Simulation summary

DFT (r2SCAN) gives trigonal SnPb2Si3Ge6 in P31m (-0.8% biaxial strain parallel to (0001)) a lattice parameter a of 7.133 Å, a c-axis lattice parameter of 6.922 Å, a crystallographic density D_x of 5.733 g/cm3, an avg. NN distance r_NN of 2.508 Å, a shortest Pb–X distance (X in the first shell) of 2.636 Å and a longest Pb bond length in the first coordination shell of 2.674 Å.

PBE+D4 predicts that tetragonal Na2CaH2Cl2 in P4/mmm has a heat of formation of -1.17 eV/atom.

DFT (PBE) predicts that orthorhombic ordered W0.5Mo0.5O3 in Amm2 (uniaxially strained by +1.5% along [010]) has a CBM effective mass of 0.49 mₑ.

DFT (PBE) predicts that tetragonal SrO2 in I4/mmm has a crystallographic density D_x of 4.562 g/cm3, an avg. NN distance r_NN of 1.886 Å, a lattice parameter a of 3.572 Å, a c-axis lattice parameter of 6.825 Å and an average O-site bond length (first coordination sphere) of 1.510 Å. Experiment gives it a density of 4.78 g/cm³ (tetragonal, 298 K) and a = 3.568, c = 6.616 Å (tetragonal).

r2SCAN+D3(BJ)-ATM gives Ag2InGaO4 in C2/m a CBM effective mass of 0.32 mₑ.

r2SCAN+rVV10 predicts that tetragonal Al3Te2S in I4/mmm (at a pressure of 3 GPa) has a mean density of states in a window of roughly ±0.2 eV centred on E_F of 0.365 states/eV per atom.

AM05 predicts that tetragonal KNi2Se2 in I4/mmm (+1% biaxial strain parallel to (001)) has a V/N of 19.7 Å³ per atom. Measurements on unstrained KNi2Se2 (I4/mmm) find a volume of 20.49 Å³/atom (300 K, diffraction).

PET-MAD-S 1.6+D3(BJ) (machine-learned potential) gives monoclinic MgZnSi2N4 in Pc a V/N of 10.3 Å³ per atom.

DFT (LDA) predicts that HfPtSe4 in P2/m (+1.5% uniaxial strain along [001]) (remark: doubtful: the gap is so narrow that the bands may be crossed or inverted) has a calculated E_gap of 0.03 eV.

PBE+U predicts that orthorhombic EuCu2P4 in Fddd has a lattice parameter a of 5.361 Å, a unit-cell edge length b of 9.803 Å and a c-axis lattice parameter of 19.51 Å.

revPBE gives TiW in Cmmm (+2% biaxial strain in the (001) plane) (remark: without LO-TO splitting) a top zone-centre optical mode of 229 cm^-1.

WC gives an isolated sheet of NbSe2 (in-plane ε_xx = ε_yy = -2.4%) a mean density of states in a window of roughly ±0.2 eV centred on E_F of 0.878 states/eV per atom.